chalcopyrite CdGeP2
functional: SevenNet-l3i5 (machine-learned potential)
remark: without LO-TO splitting
highest Γ-point phonon frequency: 319 1/cm

gamma-InSe (space group #160), +2.4% biaxial strain parallel to (0001), zero out-of-plane strain
functional: rev-vdW-DF2
remark: without LO-TO splitting
highest Γ-point phonon frequency: 207 1/cm
measured: unstrained InSe (gamma (layered), R3m): highest zone-centre phonon = 227 cm⁻¹ (Raman)